Simulation summary

ordered Hg0.5Cd0.5Te in R3m, rhombohedral by r²SCAN+rVV10 -> r2SCAN phonon thermal conductivity in the a direction at room temperature from Boltzmann transport theory 1.18 W m-1 K-1, κ_lat,b (300 K, BTE, r2SCAN) 1.18 W m-1 K-1, c-axis phonon thermal conductivity κ_ph at room temperature (Boltzmann transport equation, r²SCAN meta-GGA) 0.91 W m-1 K-1, thermal-conductivity-weighted median phonon mean free path at room temperature from r2SCAN BTE calculations 14.4 nm, r2SCAN-BTE orientationally averaged lattice thermal conductivity at room temperature in the isotopically pure limit 1.09 W m-1 K-1, four-phonon scattering rate of heat-carrying phonons normalized to their total rate at room temperature (Boltzmann equation, r2SCAN functional) 44.1 %
zinc-blende MgS by r²SCAN -> lattice thermal conductivity along the most conductive direction at room temperature (BTE, r2SCAN) 43.29 W m-1 K-1
CaGeN in P4/nmm by Boltzmann equation in r²SCAN (remark: without scattering by electrons; metallic, and in good metals electrons carry most of the heat; the lattice part leaves out scattering by electrons, so may be too high) -> electronic thermal conductivity at room temperature from the Wiedemann–Franz law (r2SCAN) 34.00 W m-1 K-1, ratio of largest to smallest principal lattice thermal conductivity at room temperature from the phonon Boltzmann equation at the r²SCAN level 1.15, lattice thermal conductivity along the least conductive direction at room temperature (r2SCAN) 5.96 W m-1 K-1, lattice thermal conductivity (κ_xx + κ_yy + κ_zz)/3 at room temperature (r2SCAN, BTE) 6.26 W m-1 K-1
tetradymite-type Sb2Te2Se by vdW-DF-cx -> average volume per atom 30.1 Å3/atom; vs lab value: volume = 30.32 Å³/atom (302 K, diffraction)
AgLa3GeS7 in P63, hexagonal by r²SCAN (remark: without LO-TO splitting) -> top zone-centre optical mode 418 cm⁻¹
AlTa2O6 in P21/c by r²SCANh -> electronic contribution to the dielectric constant 5.15, minimum optical phonon frequency at q = 0 72 cm⁻¹, frequency of the highest optical mode at the Γ point (LO–TO splitting included) 872 cm⁻¹
neodymium palladium oxide (Nd2Pd2O5) in P42/m, tetragonal by Boltzmann equation in r²SCAN -> fractional contribution of intermode tunnelling to κ_ph at room temperature from the phonon Boltzmann equation in r2SCAN 4.04 %, lattice thermal conductivity anisotropy κ_max/κ_min at room temperature (r2SCAN) 1.42, lattice thermal conductivity along the least conductive direction at room temperature (r2SCAN) 6.77 W m-1 K-1, mean phonon Γ/ω (r2SCAN, 300 K) 1.1 %, lattice thermal conductivity (κ_xx + κ_yy + κ_zz)/3 at room temperature (r2SCAN, BTE) 7.72 W m-1 K-1
TlLaSe2 in R-3m by HSE -> calculated band-gap energy 2.08 eV
barium bismuth oxide (Ba5Bi2O2) in P4/mmm, tetragonal by Meep, on r²SCAN+rVV10 with the gap of HSE06 -> efficiency of one zone of a flat lens at a wavelength of 633 nm 13.8 %
Zr3Al2O in P4/mbm, (201) surface by r²SCAN -> surface energy per unit area 1.25 J/m²
Sc3Pd4 in R-3 by r²SCAN -> density 7.63 g/cm³, formation energy with respect to competing phases -5 meV atom⁻¹, cohesive energy per atom 4.99 eV per atom, total DOS at the Fermi energy 0.48 per eV per atom
dolomite-type SrSnB2O6 in R-3, rhombohedral by DD-r²SCANH with spin-orbit coupling -> calculated band-gap energy 7.74 eV
molybdenum beryllium boride (Mo2BeB) in Amm2, orthorhombic, (013) facet by r²SCAN -> surface energy per unit area 3.50 J/m²
Mo3S3Br in R-3, rhombohedral by G₀W₀@r²SCAN -> inelastic lifetime τ of 2 eV electrons in the G0W0 approximation 6.2 fs, hot-electron inelastic mean free path at 2 eV calculated with G0W0 0.9 nm, hot-electron inelastic mean free path at 5 eV calculated with G0W0 0.3 nm, quasihole lifetime at 2 eV from one-shot GW 3.1 fs, hot-hole inelastic mean free path λ_h at 2 eV from one-shot GW 0.4 nm
Cu5Sn2 intermetallic in Cmcm, orthorhombic by GGA-PBEsol -> average volume per atom 14.8 Å3/atom
magnesium indium oxide (MgIn5O8) in F-43m, cubic by r²SCAN -> compression modulus 145 GPa
magnesium tin oxide (MgSn2O5) in Cmcm, orthorhombic by r²SCAN+rVV10 -> lattice thermal conductivity along the most conductive direction at room temperature (BTE, r2SCAN) 11.56 W m-1 K-1
strontium bismuth tantalum oxide (SrBi2Ta2O9) in I4/mmm, tetragonal, (103) facet by r²SCAN -> surface energy per unit area 1.11 J/m²
(10-1)-oriented YSb3S6 surface in P21/m, monoclinic by r²SCAN+rVV10 -> surface energy per unit area 0.30 J/m²
zirconium germanide (Zr3Ge2) in P4/mbm, tetragonal by r²SCAN -> line resistivity at 8 nm linewidth and 300 K (square cross-section, r2SCAN with any spin-orbit coupling correction) 48.7 μΩ·cm, electron transport relaxation time τ_tr at room temperature (Drude model, r2SCAN, incl. any SOC correction) 10.4 fs, phonon-limited resistivity at 77 K from the Ziman formula (r2SCAN, including any spin-orbit correction) 5.83 μΩ·cm, r2SCAN plasma frequency 3.41 eV, r2SCAN phonon-limited temperature coefficient of resistivity α at room temperature with any correction for spin-orbit coupling 0.366 % per K, ratio of worst-direction to best-direction resistivity in r2SCAN, after any SOC correction 1.19
ZnPtF6 in R-3, temperature: 300 by r²SCAN -> lattice thermal conductivity along the most conductive direction at room temperature (BTE, r2SCAN) 8.61 W m-1 K-1, r2SCAN-BTE orientationally averaged lattice thermal conductivity at room temperature in the isotopically pure limit 6.90 W m-1 K-1, four-phonon scattering rate of heat-carrying phonons normalized to their total rate at room temperature (Boltzmann equation, r2SCAN functional) 9.0 %, thermal-conductivity-weighted median phonon mean free path at room temperature from r2SCAN BTE calculations 22.9 nm, r2SCAN phonon thermal conductivity in the a direction at room temperature from Boltzmann transport theory 6.01 W m-1 K-1, κ_lat,b (300 K, BTE, r2SCAN) 6.01 W m-1 K-1
lanthanum nickel zinc silicide (La2Ni3ZnSi4) in P-4m2, tetragonal by r²SCAN -> modulus of elasticity in shear 71 GPa, elastic modulus (E) 177 GPa
SrSiTeO6 in P312 by HSE -> ΔE_f -2.17 eV per atom
TiWTc intermetallic in Cmcm, orthorhombic, (131) facet by r²SCAN -> work function φ 4.64 eV
strontium zinc niobium oxide (Sr3ZnNb2O9) in P-3m1, trigonal by TASK -> calculated TASK band gap indirectness (E_dir − E_g) 0.32 eV
TcFe5 intermetallic in P-3m1, trigonal by r²SCAN -> density 8.54 g/cm³, formation energy with respect to competing phases 56 meV atom⁻¹, cohesive energy per atom 4.87 eV per atom, total DOS at the Fermi energy 0.58 per eV per atom
ilmenite-type CdGeO3 by r²SCAN -> clamped-ion permittivity ε_∞ computed with the r2SCAN functional 4.20
calcium tin arsenide (Ca5Sn2As6) in Pbam, orthorhombic by r²SCAN+rVV10 -> ΔE_f -1.05 eV per atom
Ga2ZnGeN4 in I-42m, tetragonal by r²SCAN -> calculated E_P at the smallest direct gap 3.42 eV
Ba5GeBr5 in C2/m by r²SCAN -> ΔE_f -1.91 eV per atom
K2SiN2 in Ibam, orthorhombic, temperature: 300 by Boltzmann equation in the hybrid HSE06 -> orientationally averaged κ_ph at room temperature from the BTE with HSE06 force constants 7.17 W m-1 K-1, lattice thermal conductivity along the least conductive direction at room temperature (BTE, HSE06) 1.15 W m-1 K-1, κ_ph anisotropy ratio (max/min, 300 K, HSE06-BTE) 16.74, mean relative phonon linewidth at room temperature (BTE, HSE06) 3.51 %, wave-like tunneling fraction of κ_L at room temperature from the Boltzmann transport equation with HSE06 4.47 %
BN in P63/mmc, hexagonal by DD-r²SCANH -> minimum direct energy gap less the fundamental gap with the dielectric-dependent hybrid DD-r²SCANH 0.75 eV